Al2Ga2GeO8 [Cm] by GGA-PBEsol → effective mass of electrons 0.33 m₀
Nb2SnTe6, isolated sheet by GGA-PBEsol (remark: doubtful) → density of states within about 0.2 eV of the Fermi energy 0.495 states/eV per atom
ZnMgO2 [Pmn2_1], external pressure of 10 GPa by HSE06@PBE → calculated direct band gap 3.918 eV [experimental value: ZnMgO2 (alloy, P63mc): band gap = 4.5 eV (film)]
BST 50/50 (BaSrTi2O6) [Amm2], sheared by +1.2% between the [010] and [001] axes by rigid-ion Morse (force field) (remark: doubtful) → E(ε) − E(0) 0.298 meV per atom, shear stress 0.646 GPa
AlGa3 [I4/mmm], external pressure of 16 GPa by DFT-LDA → min. optical phonon freq. at Γ (imag. as negative) 102.8 cm-1
Mo2Se3Te [P-3m1] by DFT-LDA (remark: doubtful: it includes the strain energy of another functional's geometry) → formation enthalpy -0.57 eV per atom
Pb2InAgLi4 [R-3m] by LDA (VWN) → density of states within about 0.2 eV of the Fermi energy 0.326 states/eV per atom
RbCs5F6 [P-3m1] by GGA-PBEsol → formation enthalpy -2.66 eV per atom
SnPdSb2 [R3m], same cell size and shape as NiSnSb2 by GGA-PBEsol → ⟨d_NN⟩ 2.567 Å, mean Pd-site bond distance (CN = 4) 2.508 Å
tetragonal SrZrO3 [I4/mcm] by rigid-ion Morse (force field) → E − E(Imma) 1.70 meV per atom
PtZr [Pm-3m] by GGA-PBE → volume 18.8 Å^3/atom [experimental value: volume = 18.13 Å³/atom (diffraction)]
B2NP [Pmm2], external pressure of 1.5 GPa by GFN1-xTB (tight binding) → effective mass of electrons 0.57 m₀